crystal  space group  theory  computed band gap [eV]  measured
orthorhombic AlBrS  Pca21  HSE  5.0  -
cubic Al4Br12Rb3Sb  I23  HSE  4.7  -
orthorhombic BeH3Na  Immm  HSE  4.5  -
clinocervantite (antimony tetroxide)  -  HSE  3.5  SbO2 (Pna21): band gap = 3.26 eV (powder, UV-vis absorption at room temperature)